## h-boron nitride (P63/mmc), uniaxially strained by -2% along [11-20]
rev-vdW-DF2 results
computed band gap: 3.55 eV
experiment: unstrained BN (hexagonal, P63/mmc): band gap 6.4 eV (approximate)

## LuIn3 intermetallic (Pm-3m)
PBE+D4 results
computed band gap: 0.00 eV
experiment: band gap 0 eV (a metal, no gap)

## YScO3 (P2/m), +1% biaxial strain in the (001) plane
DFT-PBE results
volume: 12.7 Å³/atom

## TiPtSi (F-43m), -0.8% biaxial strain in the (001) plane
revPBE results
energy relative to the unstrained cell: 1.401 meV/atom
mean in-plane stress, positive in tension: -1.578 GPa

## Mg3STe2 (P-3m1)
DFT-PBEsol results
mean electron effective mass: 0.24 m_e

## GeBi2S2Te2, atomically thin sheet, +1.6% in-plane uniaxial strain perpendicular to the shortest lattice vector
WC results
remark: doubtful
ionization energy: 5.46 eV

## Ag3Bi intermetallic (Pm-3m)
DFT-PBE results
density of states within about 0.2 eV of the Fermi level: 0.291 states/eV per atom
mean Fermi velocity: 10.78 10⁵ m/s

## AuSbV2O7 (C2)
PET-MAD-S 1.6+D3(BJ) (machine-learned potential) results
lowest optical phonon at the zone centre (negative if imaginary): 71.05 cm⁻¹

## HfZr2NbN4 (hafnium zirconium niobium nitride) (Cmmm)
DFT-PBEsol results
formation energy: -1.79 eV/atom

## cubic gallium(III) arsenide, -1.5% biaxial strain parallel to (110)
MACE-MPA-0 (machine-learned potential) results
volume: 23.2 Å³/atom
experiment: unstrained GaAs (F-43m): volume 22.59 Å³/atom (diffraction)

## Al2AsSb (R3m), +0.75% biaxial strain in the (0001) plane
DFT-r2SCAN results
volume: 26.4 Å³/atom

## Li2HfWO6 (lithium hafnium tungsten oxide) (R3), uniaxially strained by -3% along [0001]
DFT-PBE results
remark: doubtful
hole mass (harmonic mean over directions): 2.901 m_e

## SnGeSi2O8 (P1)
GLLB-SC results
mean electron effective mass: 0.82 m_e

## CoCuIn3 intermetallic (P3m1), +1% biaxial strain parallel to (11-20)
DFT-PBE results
density of states within about 0.2 eV of the Fermi level: 0.419 states/eV per atom
energy relative to the unstrained cell: 1.544 meV/atom
mean in-plane stress, positive in tension: 1.413 GPa

## Li2PbTiO4 (lithium lead titanium oxide) (I-4m2)
DFT-r2SCAN results
remark: doubtful: it includes the strain energy of another functional's geometry
formation energy: -2.19 eV/atom

## InAl intermetallic (Pm-3m), with the lattice vectors of InSn
SCAN results
density of states within about 0.2 eV of the Fermi level: 0.489 states/eV per atom
mean Fermi velocity: 13.86 10⁵ m/s

## tantalum(IV) sulfide (P63/mmc), with the lattice vectors of TaSe2
DFT (LDA) results
density of states within about 0.2 eV of the Fermi level: 0.800 states/eV per atom

## Cd4InGaO6 (cadmium indium gallium oxide) (P2/m)
MACE-MPA-0 (machine-learned potential) results
volume: 13.6 Å³/atom

## MoWS4 (molybdenum tungsten sulfide), atomically thin sheet
DFT-PBEsol results
mean distance to the nearest neighbour: 2.394 Å
height between the outermost atoms: 3.126 Å
lattice constant a: 3.144 Å
lattice constant b: 5.446 Å
mean distance from the W site to its 6 nearest neighbours: 2.395 Å

## Y2GeSiO7 (Cm), uniaxially strained by +1.5% along [001]
MACE-MPA-0 (machine-learned potential) results
volume: 14.0 Å³/atom

## Mg2Hg3Se5 (magnesium mercury selenide) (Imm2)
GW (G0W0 from PBE) results
computed smallest direct gap: 0.876 eV

## Lu2GaAlO6 (lutetium gallium aluminum oxide) (R3)
SevenNet-l3i5 (machine-learned potential) results
remark: without LO-TO splitting
highest zone-center phonon frequency: 645 cm-1

## platinum(IV) sulfide, atomically thin sheet
DFT-PBEsol results
ionization energy: 6.37 eV

## TiNi3 intermetallic (Pm-3m), with the lattice vectors of FeNi3
revPBE results
mean Fermi velocity: 2.597 10⁵ m/s
largest spin moment on one atom: 0.000 μB